First-principles data

rhombohedral AlNiLa2O6 [R-3], opposite spins on successive (0001) layers; DFT (PBEsol); mean atomic volume 10.9 A^3/atom
pyrite-type lead(IV) oxide; DFT (r2SCAN); mean atomic volume 13.0 A^3/atom [measured: PbO2 (P42/mnm): volume = 13.88 Å³/atom (diffraction)]
Ti3IrPt2Si3 [P3m1]; DFT (PBEsol); mean atomic volume 16.8 A^3/atom
hexagonal IrGe [P63mc]; hybrid DFT (HSE06); mean atomic volume 20.6 A^3/atom [measured: IrGe (Pnma): volume = 15.37 Å³/atom (diffraction)]
monoclinic Zn4Cd2Sc8MgLi [P2/m]; DFT (PBEsol); mean atomic volume 19.6 A^3/atom
trigonal BiInAu3 [P3m1], ε_biax = +2% in the (0001) plane; WC; mean atomic volume 23.2 A^3/atom
rhombohedral In4C3 [R-3m]; DFT (PBEsol); mean atomic volume 16.7 A^3/atom
MgBeZn4S6 [Cm], -2% uniaxial strain along [100]; hybrid DFT (HSE06); mean atomic volume 19.2 A^3/atom
trigonal Ga3Al3Sb4As2 [P3m1]; SG4; mean atomic volume 26.7 A^3/atom
monoclinic C14H10 [P21], P = 1 GPa; HSE06+D3; mean atomic volume 9.0 A^3/atom [measured: C14H10 (P21) at ambient pressure: volume = 10.09 Å³/atom (diffraction)]
orthorhombic Al4RuCo5WTi [Pmmm]; MACE-MPA-0 (machine-learned potential); mean atomic volume 12.6 A^3/atom
cubic USb (uranium antimonide) [Pm-3m]; hybrid DFT (HSE06); mean atomic volume 26.5 A^3/atom [measured: USb (Fm-3m): volume = 29.45 Å³/atom (diffraction)]
monoclinic CeCO [C2/m]; optPBE-vdW; mean atomic volume 15.3 A^3/atom
Gd2AgPtAl8Ge4 [C2/m]; DFT (PBEsol); mean atomic volume 19.5 A^3/atom
orthorhombic ordered Ga0.8Al0.2As0.4Sb0.6 [Imm2], ε_biax = +1% in the (100) plane; PET-OMAD-S (machine-learned potential); mean atomic volume 26.5 A^3/atom
orthorhombic Al5NiAgBa [Imm2]; PET-OMat-S (machine-learned potential); mean atomic volume 19.7 A^3/atom
monoclinic Sn5PbSe6 [C2/m]; PET-OMAD-S (machine-learned potential); mean atomic volume 26.6 A^3/atom
cubic potassium hexachlorostannate(IV); DFT (PBEsol); mean atomic volume 27.1 A^3/atom [measured: volume = 27.64 Å³/atom (diffraction)]
orthorhombic Co7Ti2 [Fmmm]; DFT (r2SCAN) (remark: doubtful); mean atomic volume 12.0 A^3/atom
rhombohedral SnSi8C [R3m], under uniaxial strain of -2.4% in the [11-20] direction; hybrid DFT (HSE06); mean atomic volume 19.1 A^3/atom
monoclinic AsTe2 [C2/m]; vdW-DF; mean atomic volume 37.5 A^3/atom
orthorhombic AuSbTe2 [Amm2]; PET-MAD-S 1.6 (machine-learned potential); mean atomic volume 27.1 A^3/atom
tetragonal PdGaCu2Zr8 [P422]; PET-OMat-S (machine-learned potential); mean atomic volume 19.7 A^3/atom
trigonal TaLaSbO6 [P312]; TM; mean atomic volume 14.5 A^3/atom